Calculated properties

Nb2GaAl3 in R-3m / BEEF-vdW / average volume per atom: 16 Å3/atom
CsFr3At4 in Im-3m / r²SCAN+D3(BJ)-ATM / average volume per atom: 53 Å3/atom
Pd3Pt5In4 in P-1 / r²SCAN+SOC (remark: doubtful: it includes the strain energy of another functional's geometry) / ΔE_f: -0.5 eV/atom
AlPt6Zr in P4/mmm / EAM (force field) / shear modulus (VRH average): 29.26 GPa / E_Hill: 83.41 GPa / second-order elastic constant C11: 209.8 GPa / second-order elastic constant C12: 176.6 GPa / second-order elastic constant C13: 171.4 GPa / second-order elastic constant C33: 219.8 GPa
LaZn2HgSi in Fmm2 / GGA-PBEsol / average volume per atom: 20 Å3/atom
ZnRh2Ru in Cmmm / HSE (remark: without LO-TO splitting) / maximum zone-center phonon frequency (no LO-TO splitting): 240 1/cm
Ti2SiC in R3m / GGA-PBEsol / average volume per atom: 13 Å3/atom
Si5C3 in I-42m / r²SCAN / average volume per atom: 12 Å3/atom
AlCu in P4/mmm / HSE / average volume per atom: 13 Å3/atom [experimental value: AlCu (C2/m): volume = 14.03 Å³/atom (diffraction)]
NiMnYGe2 in F222 / r²SCAN / magnetic moment: 0.8 μB per atom
GaPdLa in Imm2 / PET-OMat-S (machine-learned potential) / average volume per atom: 22 Å3/atom
NiPt3Al8 in Pm-3m / MACE-MPA-0 (machine-learned potential) / min. optical phonon freq. at Γ (imag. as negative): 97.29 1/cm
Rh5Ta3 in Amm2 / PET-MAD-S 1.6 (machine-learned potential) / bulk modulus K: 212 GPa
Ba3Sr3P3ICl2 in Cm, -3.6% biaxial strain in the (001) plane / HSE12 / min. optical phonon freq. at Γ (imag. as negative): 58.69 1/cm
TiSiO4 in I-4m2 / MACE-MPA-0 (machine-learned potential) / shear modulus (VRH average): 87.88 GPa / E_Hill: 231.0 GPa / second-order elastic constant C11: 315.6 GPa / second-order elastic constant C12: 147.2 GPa / second-order elastic constant C13: 160.2 GPa / second-order elastic constant C33: 297.7 GPa
HfBe5 in P6/mmm / GGA-PBEsol / average volume per atom: 10 Å3/atom
ScY3Mg2 in P4/mmm, uniaxial [100] strain of +3%, laterally clamped / r²SCAN / D(E) averaged from about 0.2 eV below to about 0.2 eV above E_F: 1.415 states/eV per atom / E_strain: 5.135 meV/atom / uniaxial normal stress (compression negative): 1.841 GPa
Al5Zr4B3 in P-6m2 / GGA-PBEsol / ΔE_f: -0.4 eV/atom
BiSn2SbS5 in R3m / HSE (remark: doubtful: the gap is so narrow that the bands may be crossed or inverted) / computed minimum direct band gap: 0.170 eV
Na3ClF2 in P-3m1 / HSE / average volume per atom: 16 Å3/atom
Ga4B3P7 in R3m / GGA-PBEsol / S-wave velocity of the polycrystalline material: 4.350 km s⁻¹ / Debye temperature derived from elastic moduli: 565.4 K
1T-palladium disulfide / HSE06+D3(BJ) / D(E) averaged from about 0.4 eV below to about 0.4 eV above E_F: 0.220 states/eV per atom / highest Γ-point phonon frequency of the simulation cell: 368.6 1/cm
Al5InAsSb5 in P3m1, at 1.5 GPa / MS1 / computed minimum direct band gap: 0.868 eV
pyroxene-type GaBiO3, [001] axis strained uniaxially by +2.4% / HSE / computed minimum direct band gap: 3.161 eV